Q: What does HSE06@PBE give for a Sb(Cd) center in cadmium thiogallate (Ga2CdS4) (1 in 5)?
A: The calculated widest DOS gap near the Fermi level EF is 1.244 eV, the calculated occupied-unoccupied gap is 0.924 eV, the total magnetic moment per cell is 1 Bohr magnetons and the largest atomic spin magnetic moment is 0.227 Bohr magnetons.
When undoped Ga2CdS4 (I-4) is measured, the band gap is 3.58 eV (reflection spectra).

Q: What does DFT (LDA) give for a neutral Se(S) center (site 2 of 4) in Ga2SeS in P3m1 (48-atom cell)?
A: The calculated widest DOS gap near the Fermi level EF is 0.726 eV and the calculated occupied-unoccupied gap is 0.726 eV.

Q: What does HSEsol give for a neutral O vacancy (next to 1 Ge, 1 O, 1 Si and 1 Sn) in SnGe2SiO8 in Cmm2 (24-atom cell)?
A: The calculated widest DOS gap near the Fermi level EF is 3.028 eV and the calculated occupied-unoccupied gap is 3.028 eV.

Q: What does GFN1-xTB (tight binding) give for a P(C) center (site 1 of 2) in 4H-SiC (under -1.6% of biaxial strain in the (0001) plane, 1 in 16)?
A: The calculated widest DOS gap near the Fermi level EF is 0.677 eV and the calculated occupied-unoccupied gap is 0.000 eV.
Measurements on undoped SiC (4H, P63mc) find a band gap of 3.26 eV (300 K).

Q: What does DFT (LDA) give for ZnSiN2 in R-3m?
A: The calculated widest DOS gap near the Fermi level EF is 2.126 eV and the calculated occupied-unoccupied gap is 2.126 eV.

Q: What does DFT-r2SCAN give for a neutral N vacancy (site 1 of 5) in In2Ga3N5 in R3m (30-atom cell)?
A: The calculated widest DOS gap near the Fermi level EF is 0.673 eV and the calculated occupied-unoccupied gap is 0.000 eV.
When In2Ga3N5 (alloy, P63mc) is measured, the band gap is 2.05 eV (film, optical transmission).

Task: estimate the DFT-HSE06 result for a Se(Br) center in Pb2RbPBr2 in P-6m2 (12.5% Se) (remark: doubtful).
Answer: calculated widest DOS gap near the Fermi level EF 0.678 eV, total magnetic moment per cell 0.500 Bohr magnetons and largest atomic spin magnetic moment 0.070 Bohr magnetons

Q: What does DFT-PBE give for a Mo(Nb) center in Ba3SrNb2O9 (barium strontium niobium oxide) in P-3m1 (1 in 4)?
A: The calculated widest DOS gap near the Fermi level EF is 2.069 eV and the calculated occupied-unoccupied gap is 0.000 eV.

Q: What does r2SCAN+D3(BJ) give for a neutral Mg(Zn) center (site 1 of 2) in Mg3CdZn2O6 (magnesium cadmium zinc oxide) in P3m1 (36-atom cell)?
A: The calculated widest DOS gap near the Fermi level EF is 1.322 eV and the calculated occupied-unoccupied gap is 1.322 eV.

Task: estimate the DFT-HSE06 result for Bi2YO4Br in P4/mmm.
Answer: calculated widest DOS gap near the Fermi level EF 2.222 eV and calculated occupied-unoccupied gap 2.222 eV

Q: What does DFT-PBE give for Hg substituting for Al in AgAlO2 in P63/mmc (under +1% of biaxial strain in the (0001) plane, 12.5% Hg)?
A: The calculated widest DOS gap near the Fermi level EF is 0.585 eV and the calculated occupied-unoccupied gap is 0.000 eV.
Measurements on undoped AgAlO2 (Pna21) find a band gap of 2.83 eV.

Q: What does PBE+D3 give for As substituting for S (site 5 of 5) in Sn3S5Se in P3m1 (1 in 20)?
A: The calculated widest DOS gap near the Fermi level EF is 0.477 eV and the calculated occupied-unoccupied gap is 0.000 eV.

Task: estimate the HSE06@PBE result for N substituting for O (site 2 of 6) in Ga4SnSiO10 in Amm2 (5% N) (remark: doubtful).
Answer: calculated widest DOS gap near the Fermi level EF 2.202 eV

Q: What does DFT-PBE give for a neutral V(Ge) center (next to 4 Si) in SnSi3Ge4 in Pmm2 (32-atom cell)?
A: The calculated widest DOS gap near the Fermi level EF is 0.216 eV and the calculated occupied-unoccupied gap is 0.000 eV.

Task: estimate the PBE+D3(BJ) result for Al2BAs3 in P3m1.
Answer: calculated widest DOS gap near the Fermi level EF 0.398 eV and calculated occupied-unoccupied gap 0.398 eV

Task: estimate the DFT-PBEsol result for SiO2 in I-4.
Answer: calculated widest DOS gap near the Fermi level EF 5.689 eV and calculated occupied-unoccupied gap 5.689 eV
In experiments on SiO2 (quartz, P3121), the band gap is 9.0 eV (approximate).

Q: What does PBE0 give for CaF2 (calcium fluoride) in I4/mmm (under +1% of biaxial strain in the (001) plane)?
A: The calculated widest DOS gap near the Fermi level EF is 9.776 eV and the calculated occupied-unoccupied gap is 9.776 eV.
Measurements on unstrained CaF2 (Fm-3m) find a band gap of 11.8 eV.

Q: What does DFT (LDA) give for a neutral V(Ga) center (6-fold site) in Mg2Ga3AlO8 (magnesium gallium aluminum oxide) in Imm2 (28-atom cell)?
A: The calculated widest DOS gap near the Fermi level EF is 3.129 eV and the calculated occupied-unoccupied gap is 0.000 eV.

Task: estimate the HSEsol result for SnPb3O4 (tin lead oxide) in I4mm.
Answer: calculated widest DOS gap near the Fermi level EF 1.497 eV and calculated occupied-unoccupied gap 1.497 eV

Task: estimate the revPBE result for a Sb(Sn) center in a sheet of ZrSn2S6 (zirconium tin sulfide) (1 in 6).
Answer: calculated widest DOS gap near the Fermi level EF 0.500 eV and calculated occupied-unoccupied gap 0.000 eV

Q: What does BLYP give for a Sb(Ge) center (site 3 of 5) in Ge5Si11 in Pm (1 in 10)?
A: The calculated widest DOS gap near the Fermi level EF is 0.651 eV and the calculated occupied-unoccupied gap is 0.000 eV.

Task: estimate the HSE06@PBE result for a neutral Si(Hf) center (site 1 of 2) in Hf2GeSiO8 in I-4 (24-atom cell).
Answer: calculated widest DOS gap near the Fermi level EF 4.426 eV and calculated occupied-unoccupied gap 4.426 eV

Q: What does HSE06@PBE give for In3Ga2AlP6 (indium gallium aluminum phosphide) in Cm?
A: The calculated widest DOS gap near the Fermi level EF is 1.531 eV and the calculated occupied-unoccupied gap is 1.531 eV.

Q: What does DFT-HSE06 give for SnGeO2 in P4/nmm?
A: The calculated widest DOS gap near the Fermi level EF is 1.533 eV and the calculated occupied-unoccupied gap is 1.533 eV.

Task: estimate the DFT-PBEsol result for a Ga(Mg) center in MgZnO2 (magnesium zinc oxide) in P-6m2 (1 in 8).
Answer: calculated widest DOS gap near the Fermi level EF 1.049 eV and calculated occupied-unoccupied gap 0.000 eV
Experiment gives MgZnO2 (alloy, P63mc) a band gap of 4.5 eV (film).

Task: estimate the vdW-DF2 result for a Ga(Zn) center in Mg3ZnO4 (magnesium zinc oxide) in Cmmm (1 in 4).
Answer: calculated widest DOS gap near the Fermi level EF 2.819 eV and calculated occupied-unoccupied gap 0.000 eV

Q: What does LDA (VWN) give for Ge substituting for Sb in B2AlP2Sb in P3m1 (1 in 4)?
A: The calculated widest DOS gap near the Fermi level EF is 0.254 eV and the calculated occupied-unoccupied gap is 0.000 eV.

Task: estimate the DFT-PBE result for a Si(Al) center (site 2 of 2) in InAl2P3 (indium aluminum phosphide) in P3m1 (1 in 8) (remark: doubtful: the moment doesn't fit the electron count, so bands are partly filled on this k-mesh).
Answer: calculated widest DOS gap near the Fermi level EF 0.622 eV and calculated occupied-unoccupied gap 0.000 eV

Q: What does DFT-HSE06 give for SnMg2SiO6 in R3?
A: The calculated widest DOS gap near the Fermi level EF is 5.463 eV and the calculated occupied-unoccupied gap is 5.463 eV.

Task: estimate the DFT (LDA) result for a W(Ta) center in Li2TaNbS6 (lithium tantalum niobium sulfide) in Pmc21 (1 in 4).
Answer: calculated widest DOS gap near the Fermi level EF 0.306 eV and calculated occupied-unoccupied gap 0.000 eV

Task: estimate the DFT (LDA) result for a neutral Cd vacancy in Rb2CdCl4 in I4/mmm (35-atom cell).
Answer: calculated widest DOS gap near the Fermi level EF 3.334 eV and calculated occupied-unoccupied gap 0.000 eV

Q: What does DFT-HSE06 give for GeSi5N8 in Pm?
A: The calculated widest DOS gap near the Fermi level EF is 5.504 eV and the calculated occupied-unoccupied gap is 5.504 eV.